Simulation summary

Sn4Se3Te, sheet, +0.75% biaxial strain in its plane; GLLB-SC (remark: doubtful); average electron effective mass 0.18 mₑ
LiAlO2 (space group Cm); HSE06; calculated band-gap energy 5.41 eV
Al2 La1 O6 Sc1 (space group P$\bar{3}$m1); MACE-MPA-0 (machine-learned potential); V/N 12.0 A^3/atom
Co1 Rh7 (space group I4/mmm); LDA; net spin moment 0.00 μB per atom
ZrS$_3$ (zirconium trisulphide) (space group P2$_1$/m); SCAN+rVV10; average electron effective mass 0.74 mₑ
Ca1 Pb1 Sr1 (space group Pnma), shear strain of +2.4% between the [010] and [001] directions; PBEsol (remark: doubtful: the gap is so narrow that the bands may be inverted); directionally averaged hole effective mass (harmonic mean) 0.203 mₑ
Sr2FeWO6 (space group Fm-3m), spins ferromagnetic; PBEsol+SOC; net spin moment 0.15 μB per atom
C1 Hf6 O2 (space group P$\bar{3}$1m); r2SCAN (remark: doubtful); C$_{33}$ 315.9 GPa
Fe2 Mn3 Pt1 (space group P3m1); PBEsol (remark: not the ground state; doubtful); C$_{13}$ 88.09 GPa; C$_{33}$ 437.7 GPa; C$_{44}$ 109.5 GPa; maximum atom-resolved spin moment 1.581 μ_B; VRH Poisson's ratio 0.242; polycrystalline longitudinal elastic wave velocity v$_l$ 5.971 km/s
Co9 Cr2 Fe1 N3 (space group P$\bar{3}$m1); PBEsol+SOC; net spin moment 1.38 μB per atom
Cd3ZnS2Te2 (space group P3m1); PBEsol (remark: without LO-TO splitting); maximum zone-center phonon frequency (no LO-TO splitting) 305 cm⁻¹
Yb$_2$O$_2$Se (ytterbium oxide selenide) (space group P$\bar{3}$m1), 3 GPa; r2SCAN (remark: 4f levels left out); calculated minimum direct band gap 2.691 eV
C$_{26}$H$_{16}$O$_2$ (space group P2$_1$/c); r²SCAN+D3(BJ); average electron effective mass 1.36 mₑ
Hf1 Mo2 N4 Zr1 (space group P3m1); rev-vdW-DF2; density of electronic states g(E) within roughly 0.2 eV on either side of the Fermi level 0.464 states/eV per atom
As1 Mn1 Ni2 (space group P4/mmm); r2SCAN; V/N 12.2 A^3/atom
Co4 Fe1 Ta1 (space group F$\bar{4}$3m); LDA (remark: doubtful: it includes the strain energy of another functional's geometry); E$_{form}$ -0.14 eV atom⁻¹
C1 Fe2 Ge2 Hf1 Y1 (space group Cm); WC; density of electronic states g(E) within roughly 0.2 eV on either side of the Fermi level 0.512 states/eV per atom
Br4 In1 Na2 Tl1 (space group P$\bar{1}$); HSE06; calculated band-gap energy 1.75 eV
K5AgO2Se (space group P4/mmm); r²SCAN+rVV10 (remark: doubtful); directionally averaged hole effective mass (harmonic mean) 2.194 mₑ
TiMo2NbTe8 (space group Pmm2); rev-vdW-DF2; density of electronic states g(E) within roughly 0.4 eV on either side of the Fermi level 0.692 states/eV per atom
Sc3Se2S2 (space group C2/m), +2% uniaxial strain along [010]; AM05; density of electronic states g(E) within roughly 0.2 eV on either side of the Fermi level 0.454 states/eV per atom
Zn$_2$SiO$_4$ (zinc orthosilicate) (space group I$\bar{4}$2d); PBEsol; V/N 11.4 A^3/atom [observed: Zn2SiO4 (R-3): volume = 12.46 Å³/atom (diffraction)]
O5 Sc2 Sr2 (space group P4/mmm), uniaxial [100] strain of -2%; DD-RSH-CAM; calculated band-gap energy 4.86 eV
S3 Te1 Zn4 (space group Pm); vdW-DF3-opt2; calculated minimum direct band gap 0.655 eV